Calculations on GeSnO4 [Cmmm] (+3% uniaxial strain along [010]) with HSE06@PBE yield a calculated smallest valence-to-conduction band gap at the same k-point of 2.601 eV.
With LAK, we obtain for Sc3AlN4 [#166] a calculated smallest valence-to-conduction band gap at the same k-point of 2.130 eV.
With DFT-HSE06, we obtain for K2CuBiCl6 [Fm-3m] a calculated smallest valence-to-conduction band gap at the same k-point of 3.075 eV.
Calculations on N-phase sodium niobate (+1.5% strain along the [0001] axis, no transverse cell relaxation) with HSE06@PBE yield a calculated smallest valence-to-conduction band gap at the same k-point of 4.769 eV. In experiments on unstrained NaNbO3 (Pbcm), the smallest direct gap is 4.45 eV (295 K, spectroscopic ellipsometry).
With HSE06@PBE, we obtain for Ge2CO2 [I-4m2] (-1.6% biaxial strain in the (001) plane) a calculated smallest valence-to-conduction band gap at the same k-point of 2.841 eV.
Calculations on MgGeN2 (magnesium germanium nitride) [#156] ((0001) biaxial strain, ε = +2%) with DFT-HSE06 yield a calculated smallest valence-to-conduction band gap at the same k-point of 1.189 eV. As measured, MgGeN2 (Pna21) has a band gap of 4.28 eV (film, optical transmittance).
Calculations on Ge3Si3N8 [C2] (on the lattice of Zr3Si3N8) with HSE06@PBE yield a calculated smallest valence-to-conduction band gap at the same k-point of 2.659 eV.
With PBE0, we obtain for SnZrO3 [#221] a calculated smallest valence-to-conduction band gap at the same k-point of 3.359 eV.
Calculations on Be2Cd2SeTe3 [C2] with DFT-HSE06 yield a calculated smallest valence-to-conduction band gap at the same k-point of 2.426 eV.
With SCAN, we obtain for a free-standing 2D crystal of WMoS4 (uniaxially strained by -1.5% along a shortest lattice vector) a calculated smallest valence-to-conduction band gap at the same k-point of 1.836 eV.
Calculations on vacancy-ordered double perovskite cesium hexachloroplatinate ((001) biaxial strain, ε = +0.75%) with HSE06@PBE yield a calculated smallest valence-to-conduction band gap at the same k-point of 3.412 eV. In the lab, unstrained Cs2PtCl6 (Fm-3m) shows an optical gap of 2.16 eV (powder).
With GW (G0W0 from PBE), we obtain for BeLa2P2Te [P-6m2] a calculated smallest valence-to-conduction band gap at the same k-point of 2.658 eV.
Calculations on YTi2NbO8 [#82] (lattice parameters set to YSi2NbO8 values) with DFT-PBEsol yield a calculated smallest valence-to-conduction band gap at the same k-point of 2.695 eV.
With GFN1-xTB (tight binding), we obtain for SnSi4C5 [#160] ((0001) in-plane biaxial strain of +1%, no out-of-plane cell relaxation) a calculated smallest valence-to-conduction band gap at the same k-point of 2.638 eV.
With rSCAN, we obtain for CdZnS2 [R3m] a calculated smallest valence-to-conduction band gap at the same k-point of 1.764 eV.
Calculations on TaSbO5 [Pm] with HSE06@PBE yield a calculated smallest valence-to-conduction band gap at the same k-point of 4.005 eV.